SbAlPAs (space group R3m) by PBE (remark: without LO-TO splitting) => top optical phonon 468 cm⁻¹
Pb2HfTiO6 (space group Pmm2), -0.75% uniaxial strain parallel to [010] by PBE => longest distance from Ti to its first shell of neighbours 2.061 Å, mean transverse strain 0.349 %
MgCd2SeTe2 (space group Cm), +1.5% uniaxial strain parallel to [010] by PBE => energy relative to the unstrained cell 0.983 meV/atom, uniaxial stress, positive in tension 0.576 GPa
NbW2Mo3 (space group Cmm2), (010) in-plane biaxial strain of +3%, no out-of-plane cell relaxation by PET-MAD-S 1.6 (machine-learned potential) => energy relative to the unstrained cell 38.54 meV/atom, mean in-plane stress, positive in tension 12.37 GPa
Sc3YGaN5 (space group R3m) by PBE => volume 12 Å³ per atom
ScInAl2N4 (space group I-4) by PBEsol => lattice constant a 4.687 Å, lattice constant c 9.074 Å, density 4.494 g/cm³, mean distance to the nearest neighbour 1.958 Å, shortest distance from In to its first shell of neighbours 2.161 Å, longest distance from In to its first shell of neighbours 2.161 Å
wurtzite ZnO (space group P63mc) by revPBE+D3(BJ) => calculated smallest direct gap 0.825 eV [observed: band gap = 3.2 eV (300 K)]
HgZn5Se3Te3 (space group P3m1) by Stillinger-Weber (force field) => shear modulus (Hill average) 26.22 GPa, Young's modulus (Hill average) 69.75 GPa, elastic constant C11 111.5 GPa, elastic constant C12 55.56 GPa, elastic constant C13 45.43 GPa, elastic constant C33 101.7 GPa
KF (space group Fm-3m), +1.6% biaxial strain in the (001) plane by GW (G0W0 from LDA) => calculated smallest direct gap 10.03 eV [observed: unstrained KF (rocksalt, Fm-3m): band gap = 10.7 eV]
Sr2HfTiO6 (space group Amm2) by GLLB-SC (remark: doubtful) => hole mass (harmonic mean over directions) 1.689 m_e
YTaO4 (space group P-4m2) by PW91 => volume 12 Å³ per atom [observed: YTaO4 (P2/c): volume = 12.22 Å³/atom (diffraction)]
TiWO5 (space group Pm), P = 7.5 GPa by PBEsol => calculated smallest direct gap 1.418 eV
Ge2Sc2Se2Te3 (space group Cm) by optB88-vdW => hole mass (harmonic mean over directions) 0.242 m_e
rutile PdF2 (space group P42/mnm) by HSE06 => calculated band gap 0.0 eV
ZnSO4 (space group F-43m) by PET-OMat-S (machine-learned potential) => volume 20 Å³ per atom [observed: ZnSO4 (Pnma): volume = 11.55 Å³/atom (diffraction)]
In7AlN8 (space group Cm) by GFN1-xTB (tight binding) => volume 17 Å³ per atom
C14 TiZn2 (space group P6_3/mmc), under biaxial strain of -3% in the (0001) plane by PET-OMat-S (machine-learned potential) => energy relative to the unstrained cell 18.69 meV/atom, mean in-plane stress, positive in tension -6.983 GPa
CoOCl, two-dimensional (2D) nanosheet by PBEsol => calculated band gap 0.0 eV
inverse Heusler Fe2NiSi, P = 5 GPa by PBEsol => density of states within about 0.2 eV of the Fermi level 1.009 states/eV per atom, mean Fermi velocity 2.735 10⁵ m/s, spin polarisation near the Fermi level -50.29 %, largest spin moment on one atom 2.425 μB
Al3PAs2 (space group Imm2) by PBEsol => lowest optical phonon at the zone centre (negative if imaginary) 92.02 cm⁻¹, mean electronic relative permittivity 9.125, long-wavelength refractive index (mean over directions) 3.021
CdBe3S2Te2 (space group Cmm2) by r²SCAN => energy of formation -0.6 eV per atom
Li2Ga (space group Cmcm), +1.5% biaxial strain in the (010) plane by r²SCAN (remark: doubtful) => volume 15 Å³ per atom [observed: unstrained Li2Ga (Cmcm): volume = 15.83 Å³/atom (diffraction)]
Sr2VTeO6 (space group R-3m) by PBE+U => volume 14 Å³ per atom
Si2CGe (space group Pmm2) by rev-vdW-DF2 => volume 16 Å³ per atom